MACE-MPA-0 (machine-learned potential) predicts that SnSi2CGe2 in Imm2 (remark: doubtful: it relaxed to a cell whose proportions differ from the given one's by over 8%) has a V/N of 19.4 Å^3/atom.

DFT (PBE) gives the (110) surface of SnGe in F-43m (11.0 Å film, hydrogen-capped) a γ (relative to bulk and molecular H₂) of 0.395 J m-2.

DFT (PBEsol) predicts that a (110) slab of antifluorite dimagnesium stannide (11.9 Å thick) has a surface energy of 0.68 J m-2.

DFT-LDA predicts that a film with its surfaces parallel to the (001) planes of manganese monoselenide (MnSe) (roughly 10 Å in thickness, outermost Mn sites occupied by Zn) has an average nearest-neighbor distance ⟨d_NN⟩ of 2.546 Å, a distance between the outermost atomic planes of 7.898 Å and a minimum distance d_min from a substitution site to any atom in the rest of the slab of 2.556 Å.

hybrid DFT (HSE06) gives the (110) surface of ScInN2 in P4/mmm (11.5 Å film) (remark: doubtful: the step to a band edge, which was taken from another method's bands, may not hold here) a conduction band minimum below the vacuum level of 3.43 eV.

DFT (PBE) predicts that a (001) slab of ε-dititanium nitride (4.5 Å thick) has a work function Φ of 3.46 eV.

PET-MAD-S 1.6 (machine-learned potential) gives a neutral N interstitial in hcp Pd in P63/mmc (36-atom cell, from the pure elements) an E_f of 0.85 eV.

DFT (PBEsol) predicts that a Sn substitutional on Bi (Sn_Bi) in cubic antiperovskite Ca₃NBi (Sn doping level: 14.3%) has a calculated width of the largest electronic gap close to E_F of 0.277 eV and a calculated energy gap between occupied and unoccupied states of 0.000 eV.

DFT (PBE) gives a Si substitutional on Al (Si_Al) in fluorite-type platinum dialuminide in Fm3̄m (substituted fraction x = 1/16) (remark: doubtful: it includes the strain energy of another functional's geometry) a substitution energy E_sub of 0.44 eV.

PET-MAD-S 1.6 (machine-learned potential) predicts that Rb₂SBr₃I₃ in R3m has an elastic constant C44 of 6.24 GPa, a maximum zone-centre vibrational frequency of the computational cell of 280.0 cm^-1, an isotropic Poisson ratio (VRH) of 0.258, a speed of sound (longitudinal, polycrystalline) of 2.286 km/s, a shear sound speed (polycrystalline) of 1.305 km/s and a Debye temperature from elastic constants of 130.5 K.

DFT (PBEsol) predicts that a neutral Sn-on-Hf antisite in Hf2Sn2S7Se in Cm (24-atom cell) has a calculated width of the largest electronic gap close to E_F of 0.270 eV and a calculated energy gap between occupied and unoccupied states of 0.270 eV.

HSE06@PBE gives a free-standing 2D crystal of ordered W₀.₅Mo₀.₅S₂ in Pmmn (1-layer slab) a calculated VBM–CBM gap of 2.35 eV. As measured, W0.5Mo0.5S2 (alloy, P63/mmc) has an optical gap of 1.87 eV (1 layer, reflectance contrast at room temperature).

DFT (PBE) predicts that NbTiN2 in P3m1 has a V/N of 12.7 Å^3/atom.

DFT (r2SCAN) predicts that the (0001) surface of W4Re in R-3m (13.6 Å film) has a work function Φ of 4.01 eV.

DFT (r2SCAN) gives a (101̄0) slab of WAl₅ in P6₃22 (8.5 Å thick) an average DOS within approximately ±0.2 eV of the Fermi level of 0.455 states/eV per atom.

DFT-LDA gives Hf₃Ti₂SiC₆ in P31m a V/N of 12.8 Å^3/atom.

DFT (PBE) gives Ti6GaPb in P-6m2 an a-axis length of 5.855 Å and a lattice parameter c of 4.741 Å.

revPBE+D3(BJ) predicts that Tl₃Al₃Se₅Te in Cm has an electron effective mass m* of 0.14 m0.

DFT (r2SCAN) predicts that a free-standing 2D crystal of vanadium tribromide (VBr₃) has a magnetic moment of 0.50 μB/atom.

PBE+D3(BJ) predicts that the neutral In self-interstitial (Inᵢ) in ordered In₀.₅Ga₀.₅S₀.₂₅Se₀.₇₅ in P3m1 ((0001)-oriented, in-plane biaxial strain of -0.5%, supercell size 32 atoms) has a max. displacement of host atoms of 0.415 Å.

DFT (PBE) gives CrSi2-type tantalum digermanide an average DOS within approximately ±0.2 eV of the Fermi level of 0.366 states/eV per atom.

PET-OMat-S (machine-learned potential) predicts that Y3In2N5 in R-3m has a V/N of 14.0 Å^3/atom.

DFT (PBE) gives a film with its surfaces parallel to the (111) planes of nickel disilicide (NiSi₂) (roughly 12 Å in thickness, outermost Si sites occupied by Ti) a maximum atom-resolved spin moment of 0.116 μB.

DFT (r2SCAN) predicts that a (100) slab of Ag₂NiSn in P4/nmm (4.2 Å thick) has an average nearest-neighbor distance ⟨d_NN⟩ of 2.626 Å, a vertical distance between the film's topmost and bottommost nuclei of 2.494 Å and a shortest interatomic contact of 2.523 Å.